Simulation summary

crystal; symmetry; functional; result; measured
TiLi2S3; Imm2, orthorhombic; r2SCAN+rVV10; magnetization M 0.0 μB per atom; -
MgAsSe2I; C2/m, monoclinic; HSE06; calculated direct band gap 1.44 eV; -
PbBeF4; I-4; r2SCAN+rVV10; heat of formation -3.0 eV/atom; -
AlPd6Se2; I4mm, tetragonal; r²SCAN; "mass density 8.96 g/cm³; signed distance to the hull of all other phases (positive above) 29 meV per atom; cohesive energy E_c 4.14 eV/atom; DOS at the Fermi level 0.45 per eV per atom"; -
Al2Ga4O9; C2/m, monoclinic; r²SCAN; "electron density-of-states effective mass 0.32 m_e; m*_e along the lightest axis 0.30 m_e; electron effective mass in the heaviest direction 0.34 m_e; interband spacing to the next-higher band at the electron band edge 2.65 eV; valence-band DOS effective mass 5.80 m_e; minimum eigenvalue of the hole effective-mass tensor 2.45 m_e"; -
Ga3Ba3Si2AsO14; P321, trigonal; r²SCAN; "optical permittivity ε_opt 3.25; lowest zone-center optical phonon frequency 84 cm-1; highest Γ-point phonon frequency including LO–TO splitting 1030 cm-1; average frequency of the IR-active modes 140 cm-1"; -
SeS2; R-3m, rhombohedral; DD-r2SCANH with spin-orbit coupling; DD-r²SCANH E_g(min. direct) − E_g(fundamental) 0.25 eV; -
Li3N3Br2; C2/m, monoclinic; r²SCAN; heat of formation -0.9 eV/atom; -
La2Ga2I; P63/mmc; r2SCAN+rVV10; volume 28 A^3/atom; -
LuCoGa5; P4/mmm; r²SCAN; volume 16 A^3/atom; -
CrLaF6; R-3, rhombohedral; a learned potential, Reuss's bound at 300 K, on a structure that the potential relaxed and DFT didn't; Reuss-averaged bulk modulus B_R at 300 K (ML potential) 84 GPa; -
Ti2CaS4; P2/m, monoclinic; r2SCAN+rVV10; heat of formation -1.8 eV/atom; -
GaPd2; Pnma, orthorhombic; r²SCAN; heat of formation -0.6 eV/atom; formation enthalpy -193 kJ/mol, or -0.667 eV per atom (give or take 0.021, by high-temperature direct synthesis calorimetry)
In3Y3Lu2; P63/mcm, hexagonal; r²SCAN; v_F (rms) 1.75 10⁵ m/s; -
AlGaCu2Te4; I-42m, tetragonal; HSE06; calculated direct band gap 1.12 eV; AlGaCu2Te4 (alloy, I-42d): band gap 1.42 eV (nanostructure)
SrRh2P2; I4/mmm; phonons alone in r2SCAN, at 300 K; electron λ_mfp (300 K, r2SCAN) 4.0 nm; -